First-principles data

GGA-PBEsol gives KRbSn2O3 (R-3m) an electron effective mass m* of 0.27 m0.

GGA-PBEsol gives antiperovskite lithium oxide chloride a lattice parameter a of 3.841 Å. Experimentally, it has a = 3.91 Å (antiperovskite).

GGA-PBE gives a fluorine substitutional on carbon (F_C) in TaNbC (C2/m) (doped at 1 in 8, biaxially strained by +1.5% in the (11-20) plane) (remark: doubtful) a ΔE_sub of 1.01 eV.

GGA-PBE predicts that the NiCuAl2(010) surface (Cm) (film thickness 5.8 Å) has a surface energy σ of 1.70 J/m².

HSE06@PBE gives the (010) surface of SnGeTe2 (Cm) (6.4 Å film) a theoretical band gap of 0.56 eV.

HSE06 hybrid DFT gives the (010) surface of bismuth selenide iodide (BiSeI) (Pnma) (film thickness 6.3 Å) a theoretical lowest direct band-gap energy E_dir of 1.979 eV. When BiSeI (Pnma) is measured, the smallest direct gap is 1.39 eV (film, room-temperature photoluminescence peak).

GGA-PBE gives a tin substitutional on indium (Sn_In) in In2AsSb (P-4m2) (1 of 16 replaced) a lattice parameter a of 4.548 Å, a lattice parameter c of 6.433 Å, an average distance from the impurity site to the 4 nearest atoms of 2.799 Å and a change in cell volume per atom of 0.695 %.

r2SCAN+rVV10 gives the (100) surface of NiSi (Pmmn) (17.7 Å film) a surface energy σ of 1.88 J/m².

revTPSS gives the wurtzite zinc monosulfide(11-20) surface (P63mc) (film thickness 11.3 Å) (remark: doubtful: it includes the strain energy of another functional's geometry) a surface energy σ of 0.38 J/m².

rigid-ion Morse (force field) predicts that the (100) surface of zirconium(IV) oxide (ZrO2) (Pca21) (film thickness 7.9 Å) has a surface energy σ of 2.11 J/m². Experiment gives ZrO2 (monoclinic, P21/c) a mean surface energy of 1.9 J/m² (surface enthalpy, derived from calorimetric data).

optB88-vdW predicts that Pt4Bi3Sb5 (R3) (remark: doubtful: it includes the strain energy of another functional's geometry) has an E_f of -0.34 eV per atom.

GGA-PBE gives spinel zinc indate (Fd-3m) a G_H of 58.13 GPa, an E_VRH of 152.5 GPa, a C11 of 194.7 GPa, a C12 of 105.0 GPa, a C44 of 69.14 GPa and an isotropic Poisson ratio (VRH) of 0.312.

GGA-PBE gives neutral interstitial oxygen (O_i) in Sc3In2N5 (C2/m) (30-atom simulation cell) a maximum displacement of a host atom from its unrelaxed position of 0.571 Å.

r2SCAN meta-GGA gives WRuN2 (P3m1) a DOS within ~0.4 eV of E_F of 0.484 states/eV per atom.

r2SCAN meta-GGA gives the (110) surface of B2 MnPd (Pm-3m) (4.3 Å film) (remark: not the ground state) a net spin moment of 2.36 μB/atom.

r2SCAN meta-GGA gives a molybdenum substitutional on vanadium (Mo_V) in trisodium orthovanadate (Na3VO4) (I-42m) (1 of 4 replaced) a total spin magnetic moment of the cell of 1 μB and a maximum local spin moment of 0.367 μB.

HSE06@PBE predicts that Na2BrCl (P4/mmm) has a theoretical band gap of 5.81 eV.

PBE+D3(BJ) predicts that a neutral vacancy on the sulfur sublattice (V_S) (site 3 of 3) in Nb2W2S3Se5 (P3m1) (vs. pure elements, 36 atoms/cell) has an E_form of 3.15 eV.

GGA-PBEsol predicts that Li2AgNbS4 (P-42m) has an atomic volume of 26.6 A^3/atom.

DFT-LDA gives the L10 NiFe(110) surface (film thickness 8.9 Å) a theoretical band gap of 0.00 eV.

GGA-PBEsol predicts that the (100) surface of GeSiN2O (P21) (14.4 Å film) has an electron affinity of 3.90 eV.

GGA-PBE gives a nitrogen substitutional on oxygen (N_O) (2-fold site) in lead(II) titanate (PbTiO3) (Cmm2) (doped at 1 in 18, biaxially strained by +1% in the (110) plane) a lattice parameter a of 5.406 Å, a unit-cell edge length b of 5.481 Å, a lattice parameter c of 4.802 Å, an average distance from the impurity site to the 2 nearest atoms of 2.039 Å and a change in cell volume per atom of -0.156 %.

GGA-PBE predicts that CdInAlO4 (R3m) has a theoretical widest DOS gap near the Fermi level E_F of 0.996 eV and a theoretical HOMO-LUMO gap of 0.996 eV.

r2SCAN meta-GGA predicts that the PtGeO3(010) surface (Cc) (film thickness 11.7 Å) (remark: doubtful: it includes the strain energy of another functional's geometry) has a surface energy σ of 1.37 J/m².